{"compound": "Zr3Si4C7", "space_group": "#160", "method": "optB88-vdW", "calculated band gap [eV]": 0.8}
{"compound": "SnGe", "space_group": "#166", "method": "MS0", "mean atomic volume [Å^3/atom]": 29}
{"compound": "SrSnSe2", "space_group": "R-3m", "method": "DFT-LDA", "lowest zone-centre optic mode frequency (negative when imaginary) [1/cm]": 69.82}
{"compound": "Co2NiAl", "space_group": "#123", "system": "-3% strain along [110], no Poisson relaxation", "method": "GGA-PBEsol", "calculated band gap [eV]": 0.0}
{"compound": "zinc-blende InSb", "space_group": "F-43m", "system": "-1.2% uniaxial strain along [001]", "method": "r2SCAN meta-GGA", "remark": "without LO-TO splitting", "highest phonon wavenumber at q = 0 (without LO–TO splitting) [1/cm]": 175, "lab value": "unstrained InSb (zincblende, F-43m): highest zone-centre phonon = 179.6 cm⁻¹ (300 K, polarized micro-Raman)"}
{"compound": "LiTlCl2", "space_group": "#63", "system": "-1.5% (010) biaxial strain", "method": "r2SCAN meta-GGA", "remark": "without LO-TO splitting", "highest phonon wavenumber at q = 0 (without LO–TO splitting) [1/cm]": 382}
{"compound": "rutile SnO2", "space_group": "P42/mnm", "system": "+0.8% uniaxial strain along [110]", "method": "PET-OMat-S (machine-learned potential)", "mean atomic volume [Å^3/atom]": 13, "lab value": "unstrained SnO2 (P42/mnm): volume = 11.91 Å³/atom (diffraction)"}
{"compound": "BaSbO3", "space_group": "#148", "system": "-2.25% equibiaxial strain in (11-20), other strain components zero", "method": "rev-vdW-DF2", "calculated band gap [eV]": 0.9, "lab value": "unstrained BaSbO3 (breathing-distorted cubic perovskite, Fm-3m): smallest direct gap = 2.54 eV (powder, 300 K, diffuse reflectance spectroscopy)"}
{"compound": "In2AlGaS2Se2", "space_group": "#6", "method": "SCAN+rVV10", "mean atomic volume [Å^3/atom]": 25}
{"compound": "clausthalite (PbSe)", "system": "-3.6% strain along [111], no Poisson relaxation", "method": "r2SCAN meta-GGA", "remark": "without LO-TO splitting", "highest phonon wavenumber at q = 0 (without LO–TO splitting) [1/cm]": 60, "lab value": "unstrained PbSe (Fm-3m): zone-centre TO phonon = 44 cm⁻¹ (300 K)"}
{"compound": "Sn2F3Cl", "space_group": "Cmcm", "method": "SOGGA", "one-third of the trace of the high-frequency dielectric tensor": 3.901, "orientationally averaged refractive index in the long-wavelength limit": 1.975}
{"compound": "MgS2", "space_group": "Pnnm", "method": "GGA-PBEsol", "static dielectric constant": 9}
{"compound": "CrAl3", "space_group": "#139", "method": "r2SCAN-L", "electronic density of states near the Fermi level (within about 0.4 eV) [states/eV per atom]": 0.376, "largest on-site spin moment [μB]": 2.335}
{"compound": "Rb4Au4Se2TeS", "space_group": "#44", "system": "P = 2 GPa", "method": "TASK", "calculated direct gap Eg,dir [eV]": 3.272}
{"compound": "Ca2MoO5", "space_group": "#5", "method": "PET-OMAD-S (machine-learned potential)", "lowest zone-centre optic mode frequency (negative when imaginary) [1/cm]": 156.0}
{"compound": "LiTaN2", "space_group": "#122", "method": "GGA-PBEsol", "calculated direct gap Eg,dir [eV]": 2.478}
{"compound": "In3AlAs3Sb", "space_group": "#25", "method": "DFT-LDA", "mean atomic volume [Å^3/atom]": 28}
{"compound": "InB3N2Sb2", "space_group": "#115", "method": "r2SCAN meta-GGA", "mean atomic volume [Å^3/atom]": 14}
{"compound": "Ag2BiGaO4", "space_group": "#164", "method": "HSE06 hybrid DFT", "lowest zone-centre optic mode frequency (negative when imaginary) [1/cm]": 23.51}
{"compound": "Co4Ge", "space_group": "#87", "method": "HSE06 hybrid DFT", "net spin moment [μB per atom]": 1.4}
{"compound": "Pb2SnZnS4", "space_group": "#6", "method": "GGA-PBEsol", "mean atomic volume [Å^3/atom]": 27}
{"compound": "Ti2MoSn", "space_group": "#40", "method": "GGA-PBEsol", "electronic density of states near the Fermi level (within about 0.2 eV) [states/eV per atom]": 1.345, "G_VRH [GPa]": 38.15, "aggregate Young's modulus Y (VRH) [GPa]": 105.9, "ν_VRH": 0.388, "vL (polycrystal) [km/s]": 5.204, "S-wave velocity of the polycrystalline material [km/s]": 2.228}
{"compound": "Mg2LaZn2", "space_group": "#139", "system": "-2% (110) biaxial strain", "method": "GGA-PBEsol", "mean atomic volume [Å^3/atom]": 22}
{"compound": "CaZrN2", "space_group": "#166", "method": "DFT-LDA", "calculated band gap [eV]": 0.4}
{"compound": "KTlPb2Cl6", "space_group": "#146", "method": "HSE06 hybrid DFT", "calculated direct gap Eg,dir [eV]": 3.951}
{"compound": "Ta2W2CN3", "space_group": "#6", "method": "DFT-LDA", "calculated band gap [eV]": 0.0}
{"compound": "Ga2Al3As4P", "space_group": "#160", "method": "GGA-PBEsol", "remark": "without LO-TO splitting", "highest phonon wavenumber at q = 0 (without LO–TO splitting) [1/cm]": 430}
{"compound": "B2PSb", "space_group": "#122", "method": "PET-OMAD-S (machine-learned potential)", "c44 [GPa]": 113.0, "ν_VRH": 0.217, "empirical Vickers hardness estimate [GPa]": 14.17, "vL (polycrystal) [km/s]": 7.157, "S-wave velocity of the polycrystalline material [km/s]": 4.301, "Debye temperature (elastic) [K]": 583.9}
{"compound": "Li2AgAuTiS4", "space_group": "I222", "method": "GGA-PBEsol", "bulk modulus B0 [GPa]": 36}
{"compound": "Pb2CdSnTe4", "space_group": "#10", "method": "SevenNet-0 (machine-learned potential)", "formation energy from the elements [eV atom⁻¹]": -0.4}
{"compound": "LiAgIn2", "space_group": "#225", "method": "r2SCAN meta-GGA", "remark": "without LO-TO splitting", "highest phonon wavenumber at q = 0 (without LO–TO splitting) [1/cm]": 250}
{"compound": "MgCdHg2S4", "space_group": "#8", "method": "DFT-LDA", "mean atomic volume [Å^3/atom]": 24}